orthorhombic Au3Y (#59)
functional: rVV10
volume per atom: 20.8 Å³/atom

C40 TaSi2
functional: r²SCAN
unit-cell parameter a: 4.779 angstrom
cell length c: 6.555 angstrom
expt.: a = 4.78, c = 6.56 Å (C40)

cubic GdB6 (#221)
functional: RPBE
orientation-averaged shear modulus G: 93.0 GPa
effective isotropic Young modulus Y: 234 GPa
ν_iso: 0.258
elastic stiffness constant C11: 444 GPa
elastic stiffness constant C12: 19.4 GPa
elastic stiffness constant C13: 19.4 GPa
expt.: Young's modulus 209 GPa (polycrystal, 96.7% dense), C11 467 GPa (single crystal, 200 K, ultrasonic), C12 51 GPa (single crystal, 200 K, ultrasonic)

cubic Ni2Sc (#227)
functional: LAK
unit-cell parameter a: 6.948 angstrom
expt.: a = 6.926 Å (C15 Cu2Mg type)

monoclinic Sb2O5 (#15)
functional: SCAN
unit-cell parameter a: 12.697 angstrom
lattice parameter b: 4.805 angstrom
cell length c: 5.451 angstrom
angle β between lattice vectors a and c: 103.66 deg
expt.: a = 12.65, b = 4.78, c = 5.42 Å (powder, X-ray diffraction, on the paper's own axes)

RbCuZrSe3 (Cmcm)
functional: AM05
volume per atom: 25.1 Å³/atom

monoclinic MnSiO3 (#14)
functional: vdW-DF3-opt2
orientation-averaged shear modulus G: 40.3 GPa
effective isotropic Young modulus Y: 104 GPa
ν_iso: 0.294
elastic stiffness constant C11: 129 GPa
elastic stiffness constant C12: 55.1 GPa
elastic stiffness constant C13: 59.2 GPa

rhombohedral RbClO3 (#160)
functional: PBE+D3
remark: the highest of several in any direction
Γ-point LO phonon wavenumber: 976 cm^-1

L12 Al3Li
functional: GGA-PBE
volume per atom: 16.3 Å³/atom

beta-Ga2Se3 (Cc)
functional: DFT-LDA
ΔEf: -0.55 eV/atom
expt.: Ga2Se3 (phase not stated): formation enthalpy -406 kJ/mol

stannite Cu2ZnGeSe4 (I-42m)
functional: revPBE
unit-cell parameter a: 5.707 angstrom
cell length c: 11.408 angstrom
expt.: a = 5.62, c = 11.06 Å (stannite)

SnNiHf half-Heusler
functional: r²SCAN
orientation-averaged shear modulus G: 87.0 GPa
effective isotropic Young modulus Y: 216 GPa
elastic stiffness constant C11: 268 GPa
elastic stiffness constant C12: 76.0 GPa
elastic stiffness constant C13: 76.0 GPa
elastic stiffness constant C33: 268 GPa
expt.: shear modulus 65.9 GPa (half-Heusler, isotropic polycrystal, printed as c44, RUS), Young's modulus 161.1 GPa (half-Heusler, polycrystal, RUS)